NdMoReO8 (P21/c): theory against experiment

Volume: calculated: DFT (r2SCAN) 17.05 Å³/atom | experiment: 16.82 Å³/atom (diffraction)